Hf3CN2 (C2/m), -1% biaxial strain in the (001) plane
functional: AM05
theoretical band gap: 0.00 eV

8H-zinc sulfide (P6_3mc), +1.6% biaxial strain in the (0001) plane, other dimensions held
functional: r²SCAN
theoretical band gap: 2.55 eV
measured: unstrained ZnS (8H, P63mc): band gap = 3.83 eV

SnSiO4 (Cmmm), +6.75% shear strain between [001] and [010]
functional: r²SCAN
theoretical band gap: 2.97 eV

BaSi (Cmcm), at 1.5 GPa
functional: GGA-PBEsol
theoretical band gap: 0.00 eV

SrSnZr2O6 (P4/mmm)
functional: PBE0@PBE
theoretical band gap: 4.89 eV

Sb2Se2Te, sheet, +1.5% biaxial strain in its plane
functional: HSE
theoretical band gap: 0.94 eV

scandium aluminate (R32)
functional: HSEsol
theoretical band gap: 6.23 eV

Pb2CoZnS4 (P4/mmm), at 2 GPa
functional: BLYP
theoretical band gap: 0.00 eV

SrC2N2Se2 (C2/c)
functional: MS2
theoretical band gap: 3.66 eV

CdZnSSe (P3m1), +2% biaxial strain in the (0001) plane, other dimensions held
functional: HSE06@PBE
theoretical band gap: 1.89 eV
measured: Cd0.5Zn0.5S0.5Se0.5 (wurtzite, P63mc): band gap = 2.43 eV (film, 300 K, optical transmission)

Na4TeO5 (P-1)
functional: HSE06@PBE
theoretical band gap: 3.60 eV

SrMg2As2 (P-3m1)
functional: r²SCAN
theoretical band gap: 1.72 eV

InGaTeSe (Ima2), +1% uniaxial strain along [100]
functional: GGA-PBEsol
theoretical band gap: 0.00 eV

Bi4P3Cl3 (Cm)
functional: DFT-LDA
theoretical band gap: 0.00 eV

Zr2SSe3 (P-3m1), P-3m1 order with 25% unlike pairs
functional: HSE
theoretical band gap: 0.89 eV

silica (Ima2)
functional: GGA-PBEsol
theoretical band gap: 5.70 eV
measured: SiO2 (quartz, P3121): band gap = 9.0 eV (approximate)